DFT results

Measurements on CuIn5S8 (alloy, Fd-3m) find a band gap of 1.3 eV (optical absorption). r2SCAN+rVV10 gives spinel CuIn5S8 a calculated band-gap energy of 0.44 eV.
r2SCAN+rVV10 gives tetragonal ordered Mg0.2Cd0.8S in I-4 a calculated band-gap energy of 1.97 eV.
HSE06 hybrid DFT predicts that rhombohedral MgAuScO3 in R3m has a calculated band-gap energy of 3.21 eV.
HSE06 hybrid DFT predicts that trigonal Al4SbSiTe3 in P3m1 has a calculated band-gap energy of 0.81 eV.
HSE06 hybrid DFT gives rhombohedral CaGe(BO3)2 in R-3 a calculated band-gap energy of 6.70 eV.
HSE06 hybrid DFT gives monoclinic B3ON2F in P21 a calculated band-gap energy of 6.20 eV.
As measured, SiO2 (phase not stated) has a band gap of 9.0 eV (indirect). HSE06 hybrid DFT predicts that monoclinic silicon dioxide in C2/m has a calculated band-gap energy of 7.15 eV.
G0W0 with spin-orbit coupling predicts that monoclinic lead(II) pyrovanadate in C2/m has a calculated band-gap energy of 3.90 eV.